DFT results

| Compound | Symmetry | System | Theory | Result | experiment |
|---|---|---|---|---|---|
| Sc4IrNi2Cu | R-3m, rhombohedral | point defect Fe_Ni, dopant: Fe, 25% | TASK | D(E) averaged from about 0.4 eV below to about 0.4 eV above EF 0.527 states/eV per atom | - |
| Sc4Ni3In | C2/m | - | vdW-DF2 | D(E) averaged from about 0.4 eV below to about 0.4 eV above EF 0.755 states/eV per atom | - |
| Mg2Pt3Ga2 | R-3m, rhombohedral | point defect C_i^0, supercell of 28 atoms | vdW-DF | D(E) averaged from about 0.4 eV below to about 0.4 eV above EF 0.294 states/eV per atom | - |
| W2AgCuAl8 | P312, trigonal | - | WC | D(E) averaged from about 0.4 eV below to about 0.4 eV above EF 0.501 states/eV per atom | - |
| V2W6CN7 | P3m1, trigonal | point defect S_N (site 3 of 7), dopant: S, 14.3% | DFT (PBEsol) | D(E) averaged from about 0.4 eV below to about 0.4 eV above EF 0.432 states/eV per atom | - |
| Ca5Ir3O12 | P-62m, hexagonal | point defect In_Ir, 1 out of 6 | r²SCAN+rVV10 | D(E) averaged from about 0.4 eV below to about 0.4 eV above EF 0.546 states/eV per atom | - |
| Mn3Fe4Co | C2/m, monoclinic | point defect H_i^0, supercell of 32 atoms | DFT (PBEsol) | D(E) averaged from about 0.4 eV below to about 0.4 eV above EF 1.182 states/eV per atom; spin polarization around the Fermi energy 33.31 %; total spin magnetic moment of the cell 54.47 μB; highest spin magnetic moment among all atomic sites 2.374 μB | - |
| WPt6Ni | P4/mmm, tetragonal | - | TASK | D(E) averaged from about 0.4 eV below to about 0.4 eV above EF 0.787 states/eV per atom | - |
| Hf4SeS | P-6m2, hexagonal | - | HSE12s | D(E) averaged from about 0.4 eV below to about 0.4 eV above EF 0.388 states/eV per atom | - |
| Ca2Ag2CuNi7 | Pm | - | DFT (PBEsol) | D(E) averaged from about 0.4 eV below to about 0.4 eV above EF 1.039 states/eV per atom; shear modulus (VRH average) 61.56 GPa; Young's modulus (Voigt–Reuss–Hill average) 160.0 GPa; maximum phonon frequency at Γ (simulation cell) 304.7 1/cm; enthalpy of mixing ΔH_mix from the F-43m end members CaAgCu4 and CaAgNi4 3.330 meV atom⁻¹; Voigt-Reuss-Hill Poisson ratio ν_VRH 0.299 | - |
| D022 TaAl3 | I4/mmm | Ti substituting for Al (site 1 of 2), 2.08% Ti | optPBE-vdW | D(E) averaged from about 0.4 eV below to about 0.4 eV above EF 0.234 states/eV per atom | - |
| Ru4IrNi2 | P3m1 | Pt substituting for Ru (site 5 of 8), 4.17% Pt | DFT (PBEsol) | D(E) averaged from about 0.4 eV below to about 0.4 eV above EF 1.159 states/eV per atom | - |
| SrIr6SiAs3 | P-6m2, hexagonal | point defect Vac_As^0, supercell of 33 atoms | DFT (PBEsol) | D(E) averaged from about 0.4 eV below to about 0.4 eV above EF 0.414 states/eV per atom | - |
| TaMo | P4mm, tetragonal | point defect Vac_Mo^0 (next to 9 Mo and 5 Ta), supercell of 24 atoms | r2SCAN meta-GGA | D(E) averaged from about 0.4 eV below to about 0.4 eV above EF 0.850 states/eV per atom | - |
| Fe4B3 | C2/c, monoclinic | - | DFT (PBEsol) | D(E) averaged from about 0.4 eV below to about 0.4 eV above EF 0.684 states/eV per atom; spin polarization around the Fermi energy -31.00 %; highest spin magnetic moment among all atomic sites 1.712 μB | - |
| filled skutterudite LaRu4As12 | - | - | N12 | D(E) averaged from about 0.4 eV below to about 0.4 eV above EF 0.444 states/eV per atom | - |
| ZrIr2Ni | P4/mmm, tetragonal | point defect Hf_Zr, dopant: Hf, 25% | LAK | D(E) averaged from about 0.4 eV below to about 0.4 eV above EF 0.700 states/eV per atom | - |
| MnCoGe | P63/mmc, hexagonal | - | r2SCAN meta-GGA | D(E) averaged from about 0.4 eV below to about 0.4 eV above EF 0.467 states/eV per atom; spin polarization around the Fermi energy -8.01 %; highest spin magnetic moment among all atomic sites 3.657 μB | ordered moment 2.4 μB (hexagonal Ni2In-type, for Mn, NMR) |
| RhCo4 | P-6m2, hexagonal | point defect Ru_Rh, dopant: Ru, 16.7% | DFT (PBEsol) | D(E) averaged from about 0.4 eV below to about 0.4 eV above EF 1.140 states/eV per atom; spin polarization around the Fermi energy -23.66 %; total spin magnetic moment of the cell 39.91 μB; highest spin magnetic moment among all atomic sites 1.733 μB | - |
| CuAl7 | Cm | In substituting for Al (next to 8 Al and 4 Cu), 1 in 42 | HSE06 hybrid DFT | D(E) averaged from about 0.4 eV below to about 0.4 eV above EF 0.303 states/eV per atom | - |
| Ca4PdAg | P4/mmm, tetragonal | point defect Ag_Pd^0, supercell of 24 atoms | HSE06 hybrid DFT | D(E) averaged from about 0.4 eV below to about 0.4 eV above EF 0.486 states/eV per atom | - |
| ScV2AlO6 | R3, rhombohedral | point defect Zn_Al, 1 out of 4 | DFT (PBEsol) | D(E) averaged from about 0.4 eV below to about 0.4 eV above EF 0.456 states/eV per atom; spin polarization around the Fermi energy 98.33 %; total spin magnetic moment of the cell 15 μB; highest spin magnetic moment among all atomic sites 1.481 μB | - |
| CoTeBr | Pmmn | neutral Br vacancy, 24-atom cell | r²SCAN+rVV10 | D(E) averaged from about 0.4 eV below to about 0.4 eV above EF 0.370 states/eV per atom; spin polarization around the Fermi energy 3.85 %; highest spin magnetic moment among all atomic sites 0.648 μB | - |
| MgCoZn12 | C2/m, monoclinic | - | DFT (PBEsol) | D(E) averaged from about 0.4 eV below to about 0.4 eV above EF 0.279 states/eV per atom | - |